rhombohedral In5PSb4 in R3m, #160; DFT-LDA; calculated VBM–CBM gap 0.00 eV
Ba8Sb4OH2 in I4/mmm; HSE03; calculated VBM–CBM gap 0.96 eV
trigonal MoS4Se4W3 in P3m1, #156, -3% biaxial strain in the (0001) plane; DFT-LDA; calculated VBM–CBM gap 0.74 eV
wurtzite ZnS in P63mc, +2.4% uniaxial strain along [11-20]; GW (G0W0@LDA); calculated VBM–CBM gap 3.36 eV [observed: unstrained ZnS (2H, P63mc): band gap 3.91 eV (2 K, gap at Gamma)]
monoclinic intermetallic TiTa2IrCo8 in Cm, #8, +2% biaxial strain in the (001) plane; RPBE; calculated VBM–CBM gap 0.00 eV
RbAgCl2 in P4/mmm; GGA-PBE; calculated VBM–CBM gap 1.48 eV
orthorhombic HgSeSnTe in Pmm2, #25, -3% uniaxial strain along [001], other dimensions held; r²SCAN; calculated VBM–CBM gap 0.00 eV
tetragonal lithium tantalum oxide (LiTaO3) in P4/mbm, #127; HSE; calculated VBM–CBM gap 3.91 eV [observed: LiTaO3 (R3c): band gap 4.7 eV]
rhombohedral rubidium gold oxide (Rb3AuO2) in R-3c, #167; HSE03; calculated VBM–CBM gap 2.99 eV
orthorhombic palladium telluride (PdTe2) in Pbca, #61; HSE (remark: doubtful: the step to a band edge, which was taken from another method's bands, may not hold here); calculated VBM–CBM gap 0.00 eV [observed: PdTe2 (P-3m1): band gap 0 eV (a metal, no gap)]
rhombohedral intermetallic W4CoAg in R-3m, #166, on the lattice of W4CoCu; GGA-PBEsol; calculated VBM–CBM gap 0.00 eV
trigonal Al6AsP5 in P3m1, #156, +2% biaxial strain in the (0001) plane, other dimensions held; GGA-PBEsol; calculated VBM–CBM gap 1.31 eV